Simulation summary

PBEsol predicts that monoclinic SnHgSTe (#11) has an E_f of -0.22 eV per atom. r2SCAN gives InGa6As7 (R3m) a mean atomic volume of 23.6 Å³/atom. LDA predicts that monoclinic SeTe (#12) has a N(E) within ~0.2 eV of E_F of 0.303 states/eV per atom and a mean Fermi velocity ⟨v_F⟩ of 7.810 10⁵ m/s. r2SCAN predicts that rhombohedral In2YAgI6 (#146) has a calculated smallest direct gap of 1.970 eV. LDA predicts that tetragonal ZnWSi2 (#119) has a mean atomic volume of 13.4 Å³/atom. PBEsol gives trigonal W4Mo5 (#164) a N(E) within ~0.2 eV of E_F of 0.522 states/eV per atom. PBEsol predicts that tetragonal GaCoMn (#107) has an incompressibility of 113 GPa. LDA gives orthorhombic NaInO (#47) (at 2.5 GPa) a calculated VBM–CBM gap of 0.00 eV. PBEsol predicts that rhombohedral SnInAu2 (#166) has a mass per unit volume of 11.73 g cm⁻³, an avg. NN distance r_NN of 2.821 Å, a lattice parameter along the a axis of 4.166 Å, a c-axis lattice parameter of 17.73 Å and a shortest Au nearest-neighbor distance of 2.819 Å. As measured, unstrained PrKS2 (R-3m) has a volume of 27.77 Å³/atom (302 K, diffraction). PBEsol gives rhombohedral PrKS2 (#166) (+0.8% biaxial strain in the (0001) plane) a mean atomic volume of 26.9 Å³/atom. When unstrained CoPt3 (Cu3Au type, Pm-3m) is measured, the ordered moment is 1.64 μB (for Co, atomically ordered). PBEsol+SOC gives CoPt3 (Pm-3m) (-1% biaxial strain in the (110) plane) a N(E) within ~0.2 eV of E_F of 1.359 states/eV per atom, a largest atomic spin magnetic moment of 1.823 Bohr magnetons and a highest atom-resolved orbital moment m_L in absolute value of 0.054 Bohr magnetons. GW (G0W0@r²SCAN) gives PbSnS2 (Amm2) (-1% biaxial strain in the (001) plane) (remark: doubtful: the k-points may have missed a band edge, or a crossing of bands) a calculated smallest direct gap of 1.427 eV. r²SCAN+D3(BJ) predicts that tetragonal Al2GeSe (#122) (-0.8% biaxial strain in the (001) plane) has a calculated smallest direct gap of 1.723 eV. HSE06 gives BeSn2ZnTe4 (C2/m) (-3% biaxial strain in the (001) plane) a N(E) within ~0.2 eV of E_F of 0.212 states/eV per atom. LDA gives orthorhombic CdNa2Br4 (#65) (-1.5% uniaxial strain along [001]) a ΔE vs. the undeformed cell of 0.728 meV atom⁻¹ and a uniaxial stress σ (positive in tension) of -0.554 GPa. MS-B86bl predicts that Sr2TaO4 (I4/mmm) (+3% uniaxial strain along [100], other dimensions held) has a N(E) within ~0.2 eV of E_F of 0.380 states/eV per atom, a ΔE vs. the undeformed cell of 9.956 meV atom⁻¹ and a uniaxial stress σ (positive in tension) of 7.000 GPa.